First-principles data

[r²SCAN] AlIn2YN4 (Cmmm): volume = 12.0 Å³/atom
[PBEsol] LaCuSi2 (R-3m): N(E) within ~0.2 eV of EF = 0.283 states/eV per atom, mean magnitude of the group velocity on the Fermi surface = 4.981 10⁵ m/s, Voigt–Reuss–Hill shear modulus = 43.74 GPa, Young's modulus E in the Hill approximation = 114.7 GPa, elastic constant C11 = 162.5 GPa, elastic constant C12 = 78.61 GPa
[optB88-vdW] SnCa2S3 (P-3m1): harmonic average of the effective mass of holes over crystal directions = 0.401 m₀
[rSCAN] Cd4S3Te (Cm) (remark: doubtful: it includes the strain energy of another functional's geometry): formation energy = -0.70 eV/atom
[MACE-MPA-0 (machine-learned potential)] AgCu2AsSe4 (Pmn21): formation energy = -0.14 eV/atom
[r²SCAN] GaIn2AsSb2 (P-4m2), at 2 GPa: length of lattice vector a = 4.377 Å, length of lattice vector c = 18.59 Å, density = 5.759 g/cm³, nearest-neighbor distance averaged over all atoms = 2.649 Å, shortest Ga–neighbor distance in the first coordination shell = 2.637 Å, longest center-to-vertex distance in the Ga coordination polyhedron = 2.644 Å
[LDA] SnHfO (P3m1): volume = 19.6 Å³/atom
[HSE06] IrV (Pm-3m) (remark: without LO-TO splitting): top zone-centre optical mode = 198 cm^-1
[HSE12] PtGe2 (Pnnm), +2.4% uniaxial strain along [001]: computed E_gap = 0.00 eV [lab value: unstrained PtGe2 (Pnnm): band gap 0 eV (metallic, no gap)]
[optB86b-vdW] Na2Ge2O5 (C2/m): computed lowest direct bandgap = 2.225 eV
[PET-MAD-S 1.6 (machine-learned potential)] PtS (P4_2/mmc), -4.5% biaxial strain in the (100) plane: E_strain = 73.36 meV/atom, half-trace of the in-plane stress tensor (compression negative) = -14.98 GPa
[r²SCAN] chalcopyrite MgSiP2 (I-42d), -2% uniaxial strain along [110]: length of lattice vector a = 5.666 Å, length of lattice vector c = 10.34 Å, density = 2.289 g/cm³, nearest-neighbor distance averaged over all atoms = 2.317 Å, shortest Mg–neighbor distance in the first coordination shell = 2.526 Å, longest center-to-vertex distance in the Mg coordination polyhedron = 2.539 Å [lab value: unstrained MgSiP2 (I-42d): a = 5.72, c = 10.11 Å; unstrained MgSiP2 (chalcopyrite, I-42d): density 2.29 g/cm³ (from lattice constants)]
[HISS] AgSbF6 (R-3), at 6 GPa: volume = 13.5 Å³/atom [lab value: AgSbF6 (Ia-3) at ambient pressure: volume 14.93 Å³/atom (diffraction)]
[r2SCAN-L] La6N2Se3S (C2): computed E_gap = 0.00 eV
[HSE06] TaZrScO6 (P4_2nm), +1.2% biaxial strain in the (001) plane: perpendicular strain ε⊥ along the (001) normal = -0.710 %
[HSE06] Z-phase CrTaN (P4/nmm), -0.75% biaxial strain in the (001) plane: volume = 10.8 Å³/atom
[HSE06] TaSb2 (Immm): volume = 24.1 Å³/atom
[HSE06] BaC2 (C2/c): average distance from the Ba site to its 10 nearest neighbors = 3.204 Å
[r²SCAN] Ga4As3Sb (R3m): length of lattice vector a = 4.093 Å, length of lattice vector c = 40.11 Å, density = 5.354 g/cm³, nearest-neighbor distance averaged over all atoms = 2.473 Å
[r²SCAN] Au2AgNa3F6 (C2/m): formation energy = -1.95 eV/atom
[HSE06] Sc4AsS3 (I4/mmm): N(E) within ~0.4 eV of EF = 0.381 states/eV per atom
[N12] Be4Se3O (P-43m): volume = 13.5 Å³/atom
[MACE-MPA-0 (machine-learned potential)] Ta2Ti3Ir (R-3m): volume = 16.7 Å³/atom
[WC] ZrTa2MoB4 (Pmm2): N(E) within ~0.2 eV of EF = 0.215 states/eV per atom
[GFN1-xTB (tight binding)] MgPb3Se2Te2 (R3m): volume = 26.2 Å³/atom
[r2SCAN+SOC] Hg4STe3 (Cm): formation energy = -0.22 eV/atom
[r²SCAN] AlAuSc2 (P4/mmm) (remark: doubtful): lowest Γ-point phonon frequency excluding acoustic modes (imaginary reported as negative) = 98.97 cm^-1
[LDA] cubic diamond (C), +2.4% uniaxial strain along [111]: E_strain = 11.54 meV/atom, σ_uniaxial (tensile > 0) = 27.74 GPa
[PBEsol] Zr8Pd (I4/mmm): N(E) within ~0.2 eV of EF = 1.392 states/eV per atom, Voigt–Reuss–Hill shear modulus = 24.30 GPa, Young's modulus E in the Hill approximation = 67.71 GPa, elastic constant C11 = 125.5 GPa, elastic constant C12 = 88.77 GPa, elastic constant C13 = 99.15 GPa
[PET-OMAD-S (machine-learned potential)] Ga5N2P3 (Imm2) (remark: without LO-TO splitting): top zone-centre optical mode = 554 cm^-1
[r²SCAN] Ga2Hf5C3 (R-3m), at 12 GPa: N(E) within ~0.2 eV of EF = 0.216 states/eV per atom
[PBEsol] BiInTe2 (C2/m): average distance from the Te site to its 4 nearest neighbors = 3.002 Å